Sr₂Nb₂O₇ (strontium pyroniobate) (Cmcm, orthorhombic) | SevenNet-l3i5 (machine-learned potential) | formation energy: -2.9 eV/atom
RhTeBr (P2₁/m, monoclinic), isolated sheet, 1L nanosheet | rVV10 (remark: doubtful) | hole mass (harmonic mean over directions): 0.961 m_e
Hf₄IrZn₃ (Pmmm, orthorhombic), neutral antisite zinc on the hafnium sublattice (next to 8 Zn), 32-atom supercell, referenced to the pure elements | DFT (PBEsol) | formation energy: 0.5 eV
Y₂IrNi(0 1 0) slab (P2₁/m, monoclinic), film thickness 4.1 Å | HSE06 hybrid DFT (remark: doubtful: it includes the strain energy of another functional's geometry) | surface energy: 1.4 J/m2
Au₅Ag₃In₆Sn₂ (Pmm2, orthorhombic), neutral antisite indium on the silver sublattice (site 3 of 3), 32 atoms per supercell | HSE12s | density of states within about 0.4 eV of the Fermi level: 0.271 states/eV per atom
NaAsS2 (C2/c), (001) surface, 8.2 Å film | r2SCAN meta-GGA | ionization potential: 5.1 eV
ZnAs₂ (zinc diarsenide) (Pna2₁, orthorhombic) | r2SCAN meta-GGA | calculated band gap: 1.3 eV [experiment: ZnAs2 (monoclinic, P21/c): band gap = 1.05 eV (exciton optical spectroscopy)]
Ge₄SeTe₃ (Cm, monoclinic) | r2SCAN meta-GGA | calculated widest gap near the Fermi level: 0.618 eV | calculated gap between filled and empty levels: 0.618 eV
Ba₈Pt₃Pd₂(1 1 0) slab (C2/m, monoclinic), film thickness 15.3 Å | r²SCAN+rVV10+SOC (remark: doubtful: it includes the strain energy of another functional's geometry) | surface energy: 0.5 J/m2
WMoS₃Se (Pmc2₁, orthorhombic), isolated sheet, 2-layer slab | optB88-vdW (remark: doubtful) | electron affinity: 4.7 eV
Ca₆NiAs₂ (P-62m, hexagonal) | r2SCAN meta-GGA | lattice constant a: 7.904 Å | lattice constant c: 4.414 Å
NiO₂ (nickel(IV) oxide), substitutional nitrogen impurity at the oxygen site in a sheet, substituted fraction x = 1/24 | HISS (remark: doubtful: the cell isn't fully relaxed) | ionization potential: 10.2 eV
Ir₂NiO₆(0 0 1) slab (P4₂/mnm, tetragonal), film thickness 9.2 Å | BEEF-vdW | density of states within about 0.2 eV of the Fermi level: 0.625 states/eV per atom | spin polarisation near the Fermi level: 28.30 % | largest spin moment on one atom: 1.077 μB
Ca2NI (P63/mmc), neutral Ca vacancy, 32-atom cell | r2SCAN meta-GGA | net spin moment of the cell: 2 μB | largest spin moment on one atom: 0.589 μB
GeSi₅ (C2, monoclinic), neutral antisite silicon on the germanium sublattice, Ge-rich case, periodic cell with 48 atoms | r2SCAN meta-GGA | formation energy: 0.0 eV
cubic CaGeO3 perovskite (Pm-3m) | AFQMC | bulk modulus: 207 GPa [experiment: CaGeO3 (orthorhombic perovskite, Pnma): bulk modulus = 194 GPa (single crystal, high-pressure single-crystal X-ray diffraction)]
LaCrAs₂, thin film exposing the (11-20) face, ~8 Å thick, indexed on the ordered crystal's axes | HSE06 hybrid DFT | calculated band gap: 0.0 eV
K₂CdSbH(1 0 0) slab (P2₁/m, monoclinic), film thickness 14.1 Å | HSE06 hybrid DFT | calculated band gap: 1.3 eV
PdAu6In2 (C2/m), (001) surface, 8.0 Å film | DFT-LDA | work function: 5.2 eV
CsCo₂Se₂ (I4/mmm, tetragonal) | DFT (PBEsol) | lattice constant a: 3.836 Å | lattice constant c: 14.21 Å [experiment: a = 3.914, c = 14.85 Å (single crystal, 10 K, single-crystal neutron diffraction on a triple-axis spectrometer)]
Mg₅Au₃ (I4/mcm, tetragonal) | PET-OMat-S (machine-learned potential) | lowest optical phonon at the zone centre (negative if imaginary): 28.77 cm⁻¹
Mg₃Au (P6₃cm, hexagonal), substitutional copper impurity at the gold site, substituted fraction x = 1/6 | r²SCAN+SOC (remark: doubtful: it includes the strain energy of another functional's geometry) | substitution energy: 1.7 eV
TlSnCl₃ (thallium trichlorostannate) (R-3, rhombohedral), neutral antisite thallium on the tin sublattice, 30-atom supercell, referenced to the pure elements | MS-PBEl (remark: doubtful: it includes the strain energy of another functional's geometry) | formation energy: 0.5 eV
Hf₄RhIn(1 1 0) slab (P4/mmm, tetragonal), film thickness 6.8 Å | DFT (PBEsol) | density of states within about 0.2 eV of the Fermi level: 0.969 states/eV per atom